First-principles data

According to r²SCAN+rVV10, Zn2Y2Se5 (Pmn2_1, no. 31) has a calculated minimum vertical gap between the valence and conduction bands of 0.25 eV.

At the r²SCANh level, YCuS2 (P3m1) shows a calculated minimum vertical gap between the valence and conduction bands of 2.95 eV, a volumetric mass density of 4.42 g cm⁻³ and a decomposition energy (negative if stable) of 7 meV atom⁻¹.

At the r²SCAN+rVV10 level, HfScYSe5 (C2/m, no. 12) shows a calculated minimum vertical gap between the valence and conduction bands of 1.14 eV.

According to HSE06, MoMn3O6 (R3, no. 146) has a calculated minimum vertical gap between the valence and conduction bands of 1.95 eV.

At the HSE06 level, Cs3SI (Cmcm, no. 63) shows a calculated minimum vertical gap between the valence and conduction bands of 2.34 eV.

According to r²SCANh, 8H-SiC has a calculated minimum vertical gap between the valence and conduction bands of 3.89 eV, a volumetric mass density of 3.24 g cm⁻³ and a decomposition energy (negative if stable) of -316 meV atom⁻¹. Experimentally, SiC (3C, F-43m) has a smallest direct gap of 6.0 eV (298 K). Experimentally, SiC (phase not stated) has a density of 3.217 g/cm³ (298 K).

At the HSE06 level, As4TeO13 (Imma) shows a calculated minimum vertical gap between the valence and conduction bands of 2.89 eV and a calculated band gap in the presence of spin-orbit coupling of 2.58 eV.

At the HSE06 level, WZnN2 (R3m, no. 160) shows a calculated minimum vertical gap between the valence and conduction bands of 2.82 eV.

At the HSE06 level, Cs4GeSi3 (P-43n) shows a calculated minimum vertical gap between the valence and conduction bands of 2.12 eV and a calculated band gap in the presence of spin-orbit coupling of 2.12 eV.

At the r2SCAN level, NiCs2Se3 (C2/m, no. 12) (ISPIN = 1) shows a calculated minimum vertical gap between the valence and conduction bands of 0.79 eV.

At the r2SCAN level, HfInYTe5 (P2_1/m, no. 11) shows a calculated minimum vertical gap between the valence and conduction bands of 1.03 eV.

At the HSE06 level, MnCsAs (P4/nmm, no. 129) shows a calculated minimum vertical gap between the valence and conduction bands of 1.63 eV.

At the HSE06 level, ThAg2P2 (P-3m1) shows a calculated minimum vertical gap between the valence and conduction bands of 1.80 eV.

According to r²SCAN+U, alpha-NiMoO4 (C2/m) has a calculated minimum vertical gap between the valence and conduction bands of 3.20 eV. In experiments on it, the smallest direct gap is 2.99 eV (single crystal, 295 K, optical absorption).

At the HSE06 level, Zr3Hf6GeO20 (P-42m, no. 111) shows a calculated minimum vertical gap between the valence and conduction bands of 5.91 eV, a calculated band gap in the presence of spin-orbit coupling of 5.91 eV, a volumetric mass density of 8.81 g cm⁻³ and a decomposition energy (negative if stable) of 33 meV atom⁻¹.

According to HSE06, Re4Al6La6Sr9O35 (Immm, no. 71) has a calculated minimum vertical gap between the valence and conduction bands of 2.69 eV.

At the HSEsol level, NbTlCs2Se4 (P2_12_12_1, no. 19) shows a calculated minimum vertical gap between the valence and conduction bands of 2.87 eV, a calculated band gap in the presence of spin-orbit coupling of 2.73 eV, a volumetric mass density of 5.03 g cm⁻³ and a decomposition energy (negative if stable) of 12 meV atom⁻¹.

At the HSE06 level, MgRb6Si8 (Pa-3, no. 205) shows a calculated minimum vertical gap between the valence and conduction bands of 2.51 eV and a calculated band gap in the presence of spin-orbit coupling of 2.46 eV.

According to HSE06, Be3MgSiB3P3O18 (P-6c2, no. 188) has a calculated minimum vertical gap between the valence and conduction bands of 7.67 eV, a volumetric mass density of 2.83 g cm⁻³ and a decomposition energy (negative if stable) of 72 meV atom⁻¹.

According to r²SCAN+U, MoInO3 (R3c, no. 161) has a calculated minimum vertical gap between the valence and conduction bands of 1.40 eV.

At the HSE06 level, WYBa3As5 (P-1, no. 2) shows a calculated minimum vertical gap between the valence and conduction bands of 0.98 eV and a volumetric mass density of 5.64 g cm⁻³.

At the r2SCAN level, CuRhRaH6 (Pmmn, no. 59) shows a calculated minimum vertical gap between the valence and conduction bands of 0.70 eV.

At the HSE06 level, Rb3LuNb2O8 (P-3m1) shows a calculated minimum vertical gap between the valence and conduction bands of 6.09 eV.

At the r2SCAN level, RuPdYO5 (P2_1/c, no. 14) shows a calculated minimum vertical gap between the valence and conduction bands of 0.54 eV.